Computed values

Y$_2$CuAl$_3$ [#8] by MACE-MPA-0 (machine-learned potential) → Voigt–Reuss–Hill shear modulus 44.68 GPa, isotropic Young's modulus in the Voigt–Reuss–Hill (VRH) scheme 110.8 GPa, ν (Hill average) 0.240, aggregate compressional wave velocity V$_P$ 5.470 km/s, shear sound speed (polycrystalline) 3.200 km/s, Debye temperature from elastic wave velocities 386.4 K
TaNb$_2$Cu$_6$In$_3$ [#65] by r²SCAN+D3(BJ)+SOC → volume per atom 15.3 Å3/atom
TaMn$_3$Ge$_2$C$_2$ [#156] by r²SCAN+rVV10 → net magnetization 0.81 Bohr magnetons per atom
Na$_2$SiSeO$_6$ [#146], +0.75% isotropic strain within the (11$\bar{2}$0) plane by DFT-PBEsol → lowest optical-branch frequency at the BZ center (negative for an imaginary mode) 190.5 1/cm, average high-frequency dielectric constant 3.310, orientationally averaged refractive index in the long-wavelength limit 1.819
Ge7Si9 [P3m1] by DFT-r2SCAN (remark: without LO-TO splitting) → highest optical phonon frequency at Γ 491 1/cm
Ta$_3$Ru$_4$Cu [#47] by DFT-HSE06 → calculated bandgap energy 0.00 eV
SnMo$_4$S$_3$Se$_7$ [#156] by HSE12s → calculated bandgap energy 0.00 eV
WP2 [Immm] by MS0 → volume per atom 14.8 Å3/atom [measured: WP2 (Cmc21): volume 14.64 Å³/atom (diffraction)]
Ag2CdZrS4 [I-42m] by mBEEF → volume per atom 25.1 Å3/atom
Ni$_2$CuAgC$_8$N$_8$ [#38] by PBEsol+SOC (remark: doubtful: the run may have ended in a false, metastable or unconverged electronic or spin state) → calculated bandgap energy 0.00 eV
In$_2$Ga$_2$PSb$_3$ [#160] by MACE-MPA-0 (machine-learned potential) → bulk modulus 48 GPa
Cs$_2$H$_2$SeS [#6] by DFT-r2SCAN → calculated bandgap energy 3.38 eV
Sn$_2$CAs$_4$ [#41] by PET-OMat-S (machine-learned potential) → Voigt–Reuss–Hill shear modulus 4.82 GPa, isotropic Young's modulus in the Voigt–Reuss–Hill (VRH) scheme 13.40 GPa, ν (Hill average) 0.390, aggregate compressional wave velocity V$_P$ 2.422 km/s, shear sound speed (polycrystalline) 1.029 km/s, Debye temperature from elastic wave velocities 113.2 K
Al$_5$P$_3$As$_2$ [#5] by DFT-PBEsol → static ε$_r$ 10.9
Ti$_4$IrAg [#123] by DFT-r2SCAN → volume per atom 16.3 Å3/atom
SrCu$_2$SiSe$_2$Te$_2$ [#5] by DFT-HSE06 → ⟨d$_{NN}$⟩ (Sr site, 12-fold coordination) 3.535 Å
SnMgSe2 [P63mc], +0.8% uniaxial strain along [1-100] by r²SCAN+rVV10 → lowest optical-branch frequency at the BZ center (negative for an imaginary mode) 21.98 1/cm
NiTaP2 [P63/mmc] by DFT-r2SCAN → electrical resistivity at 300 K 15.9 μΩ-cm
LaTiBiO$_6$ [#149] by SevenNet-l3i5 (machine-learned potential) → bulk modulus 117 GPa
CuIn3As2S2 [P-4m2] by DFT-r2SCAN → lowest optical-branch frequency at the BZ center (negative for an imaginary mode) 45.40 1/cm
wurtzite ZnO, -1.5% isotropic strain within the (10$\bar{1}$0) plane by r²SCAN+D4 → energy relative to the unstrained structure 3.025 meV/atom, average in-plane stress (tensile positive) -2.728 GPa
CaLaAsS [#160] by PET-OMAD-S (machine-learned potential) (remark: without LO-TO splitting) → highest optical phonon frequency at Γ 215 1/cm
Fr$_2$CuAgTiSe$_4$ [#21] by DFT-r2SCAN → lowest optical-branch frequency at the BZ center (negative for an imaginary mode) 22.63 1/cm
BaCa4Cd [P4/mmm] by DFT-PBEsol → calculated bandgap energy 0.00 eV
SnCSi6 [Pmm2] by r²SCAN+rVV10 → volume per atom 18.4 Å3/atom
Pb3CdSe2Te2 [R3m] by DFT-PBEsol → bulk modulus 52 GPa
LiZn$_2$GaAl [#119] by DFT (LDA) → average DOS within approximately ±0.2 eV of the Fermi level 0.389 states/eV per atom
ZnCd$_5$O$_6$ [#157] by DFT-HSE06 → calculated bandgap energy 1.24 eV [measured: ZnCd5O6 (alloy, Fm-3m): optical gap 2.88 eV (film, optical absorption)]
Ag$_2$CdSnSe$_2$S$_2$ [#6] by DFT (LDA) → bulk modulus 59 GPa
SrCa$_2$NAs [#123] by DFT-PBEsol (remark: doubtful: the gap is so narrow that the bands may be inverted) → electron effective mass 0.11 m₀
Si3CGe2 [I-4m2], -1.2% uniaxial strain along [110] by DFT (LDA) → volume per atom 16.4 Å3/atom
TiW$_2$O$_8$ [#12] by DFT-HSE06 → calculated direct gap E$_g$,dir 3.687 eV